{"formula": "CuHgF₅", "sg": "P1̄, No. 2", "case": "Cd_Hg center, on 1 of 4 sublattice sites", "xc": "HSE06 hybrid DFT", "remark": "doubtful", "calculated largest spacing between adjacent energy levels near the Fermi level [eV]": 2.142}
{"formula": "Cd₅CuZnSTe₆", "sg": "P1, No. 1", "case": "near pair", "xc": "HSE06 hybrid DFT", "calculated largest spacing between adjacent energy levels near the Fermi level [eV]": 1.296, "calculated highest occupied to lowest unoccupied eigenvalue gap [eV]": 0.000}
{"formula": "Mg₃Ga₂GeO₈", "sg": "Cm, No. 8", "case": "neutral V_O center (site 8 of 8), supercell size: 28 atoms", "xc": "HSE06 hybrid DFT", "calculated largest spacing between adjacent energy levels near the Fermi level [eV]": 1.811, "calculated highest occupied to lowest unoccupied eigenvalue gap [eV]": 1.408}
{"formula": "okayamalite (Ca₂B₂SiO₇)", "case": "Cl_O center (next to 2 B), on 1 of 28 sublattice sites", "xc": "HSE06 hybrid DFT", "calculated largest spacing between adjacent energy levels near the Fermi level [eV]": 6.819, "calculated highest occupied to lowest unoccupied eigenvalue gap [eV]": 0.000}
{"formula": "Sr₂CuGaO₃S", "sg": "P4/nmm, No. 129", "measured": "band gap = 2.43 eV (powder, diffuse reflectance)", "xc": "HSE06 hybrid DFT", "calculated largest spacing between adjacent energy levels near the Fermi level [eV]": 2.054, "calculated highest occupied to lowest unoccupied eigenvalue gap [eV]": 2.054}
{"formula": "InGa2P2Sb", "sg": "Imm2", "xc": "r2SCAN meta-GGA", "calculated largest spacing between adjacent energy levels near the Fermi level [eV]": 0.473, "calculated highest occupied to lowest unoccupied eigenvalue gap [eV]": 0.473}
{"formula": "CdGeP₂ chalcopyrite", "case": "Rh_Cd center, on 1 of 8 sublattice sites", "measured": "undoped CdGeP2 (chalcopyrite, I-42d): band gap = 1.8 eV (298 K)", "xc": "r2SCAN meta-GGA", "calculated largest spacing between adjacent energy levels near the Fermi level [eV]": 0.416, "calculated highest occupied to lowest unoccupied eigenvalue gap [eV]": 0.000}
{"formula": "open-framework Si (Si24)", "case": "Li_Si center (site 2 of 3), on 1 of 36 sublattice sites", "measured": "undoped Si (Cmcm): band gap = 1.29 eV (powder, optical absorption edge)", "xc": "HSE06 hybrid DFT", "calculated largest spacing between adjacent energy levels near the Fermi level [eV]": 0.209, "calculated highest occupied to lowest unoccupied eigenvalue gap [eV]": 0.000}
{"formula": "K₂ThAu₂Te₄", "sg": "C2/m, No. 12", "case": "neutral V_Th center, supercell size: 36 atoms", "xc": "r2SCAN meta-GGA", "calculated largest spacing between adjacent energy levels near the Fermi level [eV]": 0.756, "calculated highest occupied to lowest unoccupied eigenvalue gap [eV]": 0.000}
{"formula": "NaBaHgBi", "sg": "F-43m", "case": "neutral Ba interstitial, 32-atom cell", "xc": "HSE06 hybrid DFT", "calculated largest spacing between adjacent energy levels near the Fermi level [eV]": 0.607}
{"formula": "TeO₃", "sg": "P6₃22, No. 182", "case": "neutral V_O center, supercell size: 48 atoms", "measured": "undoped TeO3 (VF3-type rhombohedral (phase I, beta-TeO3), R-3c): band gap = 3.25 eV (powder)", "xc": "HSE06 hybrid DFT", "calculated largest spacing between adjacent energy levels near the Fermi level [eV]": 1.129, "calculated highest occupied to lowest unoccupied eigenvalue gap [eV]": 1.129}
{"formula": "CaGa₄O₇", "sg": "C2/c, No. 15", "case": "vanadium at the Ga position (site 2 of 2), on 1 of 8 sublattice sites", "xc": "HSE06 hybrid DFT", "calculated largest spacing between adjacent energy levels near the Fermi level [eV]": 2.296, "calculated highest occupied to lowest unoccupied eigenvalue gap [eV]": 2.296, "net μ_spin per cell [μ_B]": 2, "maximum site-projected spin moment [μ_B]": 1.556}
{"formula": "RhSbO₄", "sg": "I4₁md, No. 109", "xc": "r2SCAN meta-GGA", "calculated largest spacing between adjacent energy levels near the Fermi level [eV]": 0.737, "calculated highest occupied to lowest unoccupied eigenvalue gap [eV]": 0.737}
{"formula": "wurtzstannite Cu₂ZnGeS₄", "case": "B_Ge center, on 1 of 4 sublattice sites", "measured": "undoped Cu2ZnGeS4 (Pmn21): band gap = 2.07 eV (10 K, polarized absorption)", "xc": "PBEsol+D3", "calculated largest spacing between adjacent energy levels near the Fermi level [eV]": 0.935, "calculated highest occupied to lowest unoccupied eigenvalue gap [eV]": 0.000}
{"formula": "GeSe₂", "sg": "I4̄2d, No. 122", "case": "neutral V_Se center, supercell size: 30 atoms", "measured": "undoped GeSe2 (amorphous): optical gap = 2.25 eV", "xc": "r²SCANh", "calculated largest spacing between adjacent energy levels near the Fermi level [eV]": 1.983, "calculated highest occupied to lowest unoccupied eigenvalue gap [eV]": 1.983}
{"formula": "Cs3ReO4", "sg": "I-42m", "case": "Rb substituting for Cs (site 1 of 2), 1 in 12", "xc": "GGA-PBEsol", "calculated largest spacing between adjacent energy levels near the Fermi level [eV]": 1.763, "calculated highest occupied to lowest unoccupied eigenvalue gap [eV]": 1.763}
{"formula": "LiSr₄B₃N₆", "sg": "Im3̄m, No. 229", "case": "neutral V_B center, supercell size: 28 atoms", "xc": "DD-RSH-CAM", "remark": "doubtful", "calculated largest spacing between adjacent energy levels near the Fermi level [eV]": 2.160}
{"formula": "SnGe₂Si₄", "sg": "Imm2, No. 44", "xc": "HISS", "calculated largest spacing between adjacent energy levels near the Fermi level [eV]": 0.809, "calculated highest occupied to lowest unoccupied eigenvalue gap [eV]": 0.809}
{"formula": "Zn₇S₅Te₂", "sg": "Cm, No. 8", "case": "I_Te center (site 2 of 2), I doping level: 16.7%", "xc": "HSE06 hybrid DFT", "calculated largest spacing between adjacent energy levels near the Fermi level [eV]": 1.909, "calculated highest occupied to lowest unoccupied eigenvalue gap [eV]": 0.000}
{"formula": "SbGaTe₃", "sg": "P1̄, No. 2", "case": "neutral V_Te center (site 1 of 3), supercell size: 30 atoms", "xc": "HSE06+D3(BJ)", "calculated largest spacing between adjacent energy levels near the Fermi level [eV]": 0.793, "calculated highest occupied to lowest unoccupied eigenvalue gap [eV]": 0.793}
{"formula": "Pb₂SSe", "sg": "Pmmm, No. 47", "case": "neutral Sᵢ center, supercell size: 24 atoms", "measured": "undoped PbS0.5Se0.5 (alloy, Fm-3m): band gap = 0.33 eV (300 K)", "xc": "AM05", "calculated largest spacing between adjacent energy levels near the Fermi level [eV]": 0.278, "calculated highest occupied to lowest unoccupied eigenvalue gap [eV]": 0.278}
{"formula": "MgSO4", "sg": "Pmn21", "xc": "GGA-PBEsol", "calculated largest spacing between adjacent energy levels near the Fermi level [eV]": 5.623, "calculated highest occupied to lowest unoccupied eigenvalue gap [eV]": 5.623}
{"formula": "Ba₄AgAuO₆", "sg": "Cmcm, No. 63", "xc": "DD-RSH-CAM", "calculated largest spacing between adjacent energy levels near the Fermi level [eV]": 3.910, "calculated highest occupied to lowest unoccupied eigenvalue gap [eV]": 3.910}
{"formula": "Cs₃ReO₅", "sg": "Cmcm, No. 63", "case": "N_O center (site 3 of 3), on 1 of 20 sublattice sites", "xc": "HSE06 hybrid DFT", "calculated largest spacing between adjacent energy levels near the Fermi level [eV]": 3.400, "calculated highest occupied to lowest unoccupied eigenvalue gap [eV]": 3.400, "net μ_spin per cell [μ_B]": 1, "maximum site-projected spin moment [μ_B]": 0.693}
{"formula": "1T-HfS₂", "case": "Se_S center, on 1 of 18 sublattice sites", "measured": "HfS2 (P-3m1): band gap = 1.96 eV (n-type)", "xc": "DSH", "calculated largest spacing between adjacent energy levels near the Fermi level [eV]": 2.081, "calculated highest occupied to lowest unoccupied eigenvalue gap [eV]": 2.081}
{"formula": "Sc₆IrO₁₂", "sg": "R3̄, No. 148", "case": "neutral Ir_Sc center, supercell size: 38 atoms", "xc": "HSE06 hybrid DFT", "calculated largest spacing between adjacent energy levels near the Fermi level [eV]": 1.361, "calculated highest occupied to lowest unoccupied eigenvalue gap [eV]": 0.896, "net μ_spin per cell [μ_B]": 4, "maximum site-projected spin moment [μ_B]": 1.331}
{"formula": "K2NaInI4", "sg": "P2/m", "xc": "DFT-LDA", "calculated largest spacing between adjacent energy levels near the Fermi level [eV]": 2.654, "calculated highest occupied to lowest unoccupied eigenvalue gap [eV]": 2.654}
{"formula": "anti-K2NiF4-type K₄OBr₂", "case": "Se_Br center, on 1 of 10 sublattice sites", "xc": "r2SCAN meta-GGA", "calculated largest spacing between adjacent energy levels near the Fermi level [eV]": 1.784, "calculated highest occupied to lowest unoccupied eigenvalue gap [eV]": 0.000}
{"formula": "ScVCr₂O₆", "sg": "R3, No. 146", "case": "neutral Sc_V center, supercell size: 40 atoms", "xc": "HSE06 hybrid DFT", "calculated largest spacing between adjacent energy levels near the Fermi level [eV]": 2.904, "calculated highest occupied to lowest unoccupied eigenvalue gap [eV]": 2.904, "net μ_spin per cell [μ_B]": 18, "maximum site-projected spin moment [μ_B]": 2.593}
{"formula": "HfPt₄S₄Se₆", "sg": "C2/m, No. 12", "case": "neutral V_S center (next to 2 Hf and 1 Pt), supercell size: 30 atoms", "xc": "PBE0-1/3", "calculated largest spacing between adjacent energy levels near the Fermi level [eV]": 1.839, "calculated highest occupied to lowest unoccupied eigenvalue gap [eV]": 1.839}
{"formula": "In₄P₃As", "sg": "I2₁2₁2₁, No. 24", "xc": "HSE06 hybrid DFT", "calculated largest spacing between adjacent energy levels near the Fermi level [eV]": 1.107, "calculated highest occupied to lowest unoccupied eigenvalue gap [eV]": 1.107}
{"formula": "zincblende MgTe", "case": "Sn_Mg center, on 1 of 27 sublattice sites", "measured": "undoped MgTe (F-43m): band gap = 3.5 eV (quoted in the Experimental column of Table 1)", "xc": "HSE06 hybrid DFT", "calculated largest spacing between adjacent energy levels near the Fermi level [eV]": 1.832, "calculated highest occupied to lowest unoccupied eigenvalue gap [eV]": 1.832}